Computed values

Task: estimate the r²SCAN-L result for rock-salt KCl (Fm-3m) (remark: without LO-TO splitting).
Answer: highest optical phonon frequency at Γ 149 cm^-1
As measured, KCl (Fm-3m) has a highest zone-centre phonon of 145.4 cm⁻¹.

Q: What does PET-OMat, harmonic, on a structure that the potential relaxed and DFT didn't give for fluorite EuF2 (remark: without LO-TO splitting)?
A: The highest optical phonon frequency at Γ is 263 cm^-1.

Q: What does PBE0 give for zinc-blende GaSb (F-43m) (remark: without LO-TO splitting)?
A: The highest optical phonon frequency at Γ is 228 cm^-1.
In the lab, it shows a highest zone-centre phonon of 226 cm⁻¹ (by Raman scattering, on a bulk sample).

Q: What does PET-OMat, harmonic, on a structure that the potential relaxed and DFT didn't give for Ta3N5 (Cmcm) (remark: without LO-TO splitting)?
A: The highest optical phonon frequency at Γ is 875 cm^-1.
In experiments on Ta3N5 (orthorhombic Ta3N5, Cmcm), the highest zone-centre phonon is 910 cm⁻¹ (film, 300 K, Raman spectroscopy).

Task: estimate the revPBE result for rock-salt NiO (remark: without LO-TO splitting).
Answer: highest optical phonon frequency at Γ 314 cm^-1
As measured, it has a highest zone-centre phonon of 399 cm⁻¹ (at room temperature, by infrared reflectivity, on a single crystal).

Q: What does rVV10 give for chalcostibite CuSbS2 (remark: without LO-TO splitting)?
A: The highest optical phonon frequency at Γ is 316 cm^-1.
When CuSbS2 (orthorhombic chalcostibite, Pnma) is measured, the highest zone-centre phonon is 332 cm⁻¹ (film, Raman spectroscopy).

Q: What does LDA give for Nb2CAs MAX phase (remark: without LO-TO splitting)?
A: The highest optical phonon frequency at Γ is 637 cm^-1.

Task: estimate the B3LYP result for PtSe2 (P-3m1) (remark: it relaxed far from the starting structure; without LO-TO splitting).
Answer: highest optical phonon frequency at Γ 231 cm^-1